Calculated properties

| crystal | symmetry | system | functional | remark | result | measured |
|---|---|---|---|---|---|---|
| lithium niobate (LiNbO3) | C2/m, #12 | - | SevenNet-0 (machine-learned potential) | - | cell volume per atom 13 Å^3/atom | LiNbO3 (R3c): volume = 10.62 Å³/atom (293 K, diffraction) |
| WMo2 | Fmmm, #69 | - | PW91 | - | DOS near EF (about ±0.2 eV) 0.554 states/eV per atom; mean Fermi velocity ⟨vF⟩ 7.559 10⁵ m/s | - |
| calcium nitride hydride (Ca2NH) | P-3m1, #164 | +4.5% shear strain between [11-20] and [1-100] | PET-OMAD-S (machine-learned potential) | - | strain-induced change in total energy 4.165 meV per atom; shear component of the stress tensor 1.916 GPa | - |
| rutile MgF2 | P42/mnm | -4.5% uniaxial strain along [100], other dimensions held | WC | without LO-TO splitting | ω_max(Γ) 529 cm-1 | unstrained MgF2 (rutile, P42/mnm): highest zone-centre phonon = 511.2 cm⁻¹ (single crystal, 300 K, Raman spectroscopy) |
| rock-salt gallium nitride | - | - | PBE | - | K0 211 GPa | bulk modulus = 208 GPa (NaCl type, bulk material, high-pressure phase, high-pressure X-ray diffraction) |
| Sr2TiSnO6 | I4/m, #87 | - | r2SCAN+rVV10 | - | theoretical direct band gap 3.667 eV | - |
| RuNiCu2 | Cm | - | PBE | - | minimum first-shell coordination distance d_min of Ni 2.536 angstrom; longest center-to-vertex distance in the Ni coordination polyhedron 2.661 angstrom | - |
| paraelectric lithium tantalate | - | +4.5% biaxial strain in the (0001) plane | PBEsol | - | reciprocal of the direction-averaged inverse hole effective mass 2.083 m₀; ⟨σ∥⟩ (tension positive) 10.16 GPa | - |
| Hf3CrN4 | C2/m, #12 | - | MACE-MPA-0 (machine-learned potential) | - | G_VRH 97.87 GPa; modulus of elasticity (Hill average) 255.0 GPa; isotropic Poisson ratio (VRH) 0.303; longitudinal acoustic velocity (polycrystalline average) 5.343 km s⁻¹; speed of sound (shear waves, polycrystal) 2.841 km s⁻¹; θD^el 424.8 K | - |
| GaLu3O6 | Cm, #8 | - | MACE-MPA-0 (machine-learned potential) | - | K0 62 GPa | - |
| LaTiNO2 | I2_12_12_1, #24 | - | r2SCAN | - | conduction-band effective mass 1.14 m₀ | - |
| WS3 | Pm-3m | - | r2SCAN | doubtful: it includes the strain energy of another functional's geometry | E_form 0.0 eV per atom | - |
| ZnO | - | sheet | rigid-ion Morse (force field) | - | mean 2D Young's modulus 118.4 N/m | - |
| cubic SrSnO3 | Pm-3m | - | GW (G0W0@PBEsol) | - | theoretical bandgap 3.1 eV | SrSnO3 (Pnma): band gap = 4.0 eV (approximate value) |
| InAlN2 | P3m1 | +1.5% uniaxial strain along [0001], other dimensions held | GW (G0W0@PBE) | - | theoretical direct band gap 1.609 eV | Al0.5In0.5N (alloy, wurtzite, P63mc): optical gap = 2.56 eV (film, sputtered on sapphire, degenerate n-type 10^20-10^21 cm-3, Burstein-Moss shifted) |
| Sc4Al3N7 | C2/m, #12 | - | PET-OMat-S (machine-learned potential) | - | K0 206 GPa | - |
| SnSiO4 | F-43m | on the lattice of TiSiO4 | PBE | - | K0 137 GPa | - |
| HfVS4 | - | free-standing 2D crystal, +1.6% uniaxial strain in its plane, at right angles to a shortest lattice vector | PBE | - | WF 6.0 eV | - |
| ilmenite sodium antimonate | R-3, #148 | +1% biaxial strain in the (0001) plane | LDA | - | mean high-frequency relative permittivity 3.427; orientationally averaged refractive index in the long-wavelength limit 1.851; signed birefringence (nε − nω) -0.246 | unstrained NaSbO3 (R-3): refractive index = 1.75 (powder, commercial grade, about 95% pure), size of the birefringence = 0.21 (at 589 nm, optically negative, rotary compensator) |
| HfSi2O6 | C2, #5 | - | r2SCAN | - | cell volume per atom 15 Å^3/atom | - |
| ordered PbS0.5Se0.5 | R-3m, #166 | - | LDA | - | a 4.208 angstrom; length of lattice vector c 20.60 angstrom; density 8.287 g cm⁻³; average distance from each atom to its closest neighbor 2.956 angstrom | - |
| fluorite-type cobalt disilicide | - | -3% uniaxial strain along [111] | PBEsol | - | cell volume per atom 12 Å^3/atom | unstrained CoSi2 (Fm-3m): volume = 12.87 Å³/atom (diffraction) |
| rock-salt aluminum arsenide | Fm-3m, #225 | - | GFN1-xTB (tight binding) | - | cell volume per atom 17 Å^3/atom | AlAs (F-43m): volume = 22.67 Å³/atom (diffraction) |
| NbW3S7Se | Pm, #6 | +1% biaxial strain in the (001) plane | PBE+D3(BJ) | - | cell volume per atom 18 Å^3/atom | - |